{"compound": "barium lutetium bismuth oxide (Ba2LuBiO6)", "space_group": "R-3, no. 148", "method": "r2SCAN", "volume [Å³ per atom]": 15.5}
{"compound": "CaAl2Si2-type BaCd2As2", "space_group": "P-3m1, no. 164", "method": "HSE06", "calculated least direct gap [eV]": 0.99, "calculated band gap with spin-orbit coupling [eV]": 0.87, "measured": "band gap 0.4 eV (CaAl2Si2-type trigonal, ceramic, four-probe electrical resistivity versus temperature), band gap 0.73 eV (powder, photoluminescence)"}
{"compound": "ZnAsP", "space_group": "I2_12_12_1, no. 24", "method": "r2SCAN", "density [g/cm³]": 4.75, "energy above competing phases [meV/atom]": 111, "cohesive energy [eV/atom]": 2.74}
{"compound": "Mn-Rh compound Mn2Rh", "space_group": "I4/mmm, no. 139", "system": "(110) surface", "method": "r2SCAN", "work function [eV]": 4.43}
{"compound": "CaLa3Pt2", "space_group": "Pmc21", "method": "r2SCAN", "shear modulus [GPa]": 15, "Young's modulus [GPa]": 41}
{"compound": "hafnium vanadium oxide (HfV2O6)", "space_group": "Pbcn, no. 60", "method": "HSE06", "remark": "the magnetic order is undecided", "largest atomic moment [μB]": 0.75, "magnetisation [T]": 0.26, "lead of parallel spins over the best other order [meV per magnetic atom]": 0.0}
{"compound": "potassium iron aluminum hydride (KFeAlH6)", "space_group": "Imma, no. 74", "method": "r2SCAN", "remark": "the crystal is unstable", "energy to give off H2 [eV per molecule]": -0.24}
{"compound": "Cu2CoSiO5", "space_group": "C2/m", "system": "double counting: fixed, bands: r2scan, kelvin: 600", "method": "r2SCAN+DMFT at 600 K with a fixed double counting", "magnetic ions' share of the states at the poorer edge of the gap by DMFT, taken as 0 if there is no gap or a wide band sets it [%]": 14}
{"compound": "nickel hafnium oxide (Ni2HfO4)", "space_group": "Fd-3m, no. 227", "method": "r2SCAN+U", "largest atomic moment [μB]": 1.71, "magnetisation [T]": 0.59, "lead of parallel spins over the best other order [meV per magnetic atom]": 1}
{"compound": "SrV4O8", "space_group": "C2/m", "method": "DFT (HSE06)", "band gap of the HSE06 run from which G0W0 starts [eV]": 1.77}
{"compound": "Co-Ir compound Co13Ir2", "space_group": "P-1, no. 2", "method": "r2SCAN", "net moment [μB per atom]": 1.75}
{"compound": "Y-Ga-Sn compound Y2GaSn", "space_group": "P2_1/m, no. 11", "method": "r2SCAN", "density [g/cm³]": 5.92, "energy above competing phases [meV/atom]": 8, "cohesive energy [eV/atom]": 4.41, "states at Fermi level [per eV per atom]": 0.65}
{"compound": "titanium germanide (Ti3Ge)", "space_group": "I-4, no. 82", "method": "r2SCAN", "density [g/cm³]": 5.36, "energy above competing phases [meV/atom]": 16, "cohesive energy [eV/atom]": 4.97, "states at Fermi level [per eV per atom]": 0.82}
{"compound": "alpha-tin", "method": "r2SCAN", "bulk modulus [GPa]": 43, "measured": "bulk modulus 42.5 GPa (semiconducting form)"}
{"compound": "LuNiC2", "space_group": "Cm", "method": "r2SCAN", "calculated band gap [eV]": 0.00}
{"compound": "face-centered cubic cobalt", "method": "r2SCAN", "largest atomic moment [μB]": 1.95, "magnetisation [T]": 1.98, "size of the spin polarisation at Fermi level [%]": 59, "lead of parallel spins over the best other order [meV per magnetic atom]": 267, "measured": "saturation magnetisation 1.759 T (γ); Co (cubic close-packed (fcc), nanocrystalline, Fm-3m): ordered moment 1.8 μB (film, 21.6 nm, for Co, 300 K, SQUID magnetometry)"}
{"compound": "silicon nitride imide", "space_group": "Cmc2_1, no. 36", "method": "r2SCAN+rVV10", "remark": "without LO-TO splitting", "top optical phonon [cm⁻¹]": 3446}
{"compound": "Sr5(BO3)3Cl", "space_group": "C2221", "method": "PBE0", "energy of formation [eV per atom]": -2.95}
{"compound": "La2RuN3", "space_group": "Immm", "system": "u: 3.4, j: 0.48, double counting: following, bands: pbesol, kelvin: 600", "method": "PBEsol+DMFT at 600 K with U = 3.4 eV and J = 0.48 eV", "magnetic ions' share of the states at the poorer edge of the gap by DMFT, taken as 0 if there is no gap or a wide band sets it [%]": 0.00}
{"compound": "Th-Cu-Hg compound ThCu4Hg", "space_group": "F-43m, no. 216", "method": "r2SCAN", "volume [Å³ per atom]": 16.2}
{"compound": "antimony pentoxide", "space_group": "C2/c, no. 15", "method": "diffusion Monte Carlo on cohesion (with LDA's fixed nodes)", "cohesive energy by diffusion Monte Carlo [eV per atom]": 4.30, "measured": "cohesive energy 4.2 eV per atom"}
{"compound": "silver cadmium indium selenide (AgCdInSe3)", "space_group": "Cm, no. 8", "method": "HSE06", "calculated least direct gap [eV]": 0.74}
{"compound": "K2NaOBr", "space_group": "P4/mmm, no. 123", "method": "r2SCAN", "calculated band gap [eV]": 1.73}
{"compound": "CdSnSbP(101) surface", "space_group": "I2_12_12_1, no. 24", "method": "r2SCAN+rVV10", "surface energy [J/m²]": 0.61}